TiSnPb$_2$O$_6$ (space group R3m) was studied in PBE (remark: doubtful), where its electron band mass equals 0.43 m_0.

Al$_3$Ir$_2$Mn$_3$ (space group P$\bar{6}$m2) (+2% uniaxial strain along [0001], other dimensions held) was studied in PBE, where its N(E) within ~0.2 eV of E$_F$ equals 0.604 states/eV per atom, its spin polarisation of the electronic states near the Fermi level equals -31.16 %, its highest spin magnetic moment among all atomic sites equals 3.466 μB, its E(ε) − E(0) equals 3.862 meV/atom and its σ$_{uniaxial}$ (tensile > 0) equals 4.357 GPa.

Within PBEsol, CsHgSe (space group Cmcm) (on the lattice of CsAuSe) is found to have a computed energy gap of 0.00 eV.

NiLiSi$_2$ (space group Cmcm) was studied in MACE-MPA-0 (machine-learned potential) (remark: doubtful: it relaxed to a cell whose proportions differ from the given one's by over 8%), where its Hill shear modulus equals 25.53 GPa and its Young's modulus (Voigt–Reuss–Hill average) equals 68.09 GPa.

Within r²SCAN, WMo2N3 (space group P-6m2) (-1% biaxial strain in the (11-20) plane) is found to have a N(E) within ~0.4 eV of E$_F$ of 0.436 states/eV per atom, an E(ε) − E(0) of 5.088 meV/atom and a mean biaxial stress (tension positive) of -8.066 GPa.

AlSb (space group F-43m) (on the lattice of GaSb) was studied in PBEsol, where its Hill shear modulus equals 29.14 GPa, its Young's modulus (Voigt–Reuss–Hill average) equals 75.09 GPa, its elastic modulus C$_{11}$ equals 85.75 GPa, its elastic modulus C$_{12}$ equals 45.84 GPa and its elastic modulus C$_{44}$ equals 37.55 GPa. Experiment gives unstrained AlSb (F-43m) a shear modulus of 31.9 GPa, a C11 of 88 GPa and a C12 of 44.2 GPa (300 K). Experiment gives unstrained AlSb (sphalerite, F-43m) a C44 of 41.55 GPa (300 K, ultrasonic wave propagation). Experiment gives unstrained AlSb (zincblende, F-43m) a Young's modulus of 79.4 GPa (isotropic polycrystal average).

TiSiC$_2$ (space group P3m1) (+3% biaxial strain in the (0001) plane) was studied in LDA, where its computed minimum vertical band gap equals 1.353 eV.

Co$_2$GeSi (space group P2$_1$/m) was studied in PBEsol, where its computed energy gap equals 0.00 eV.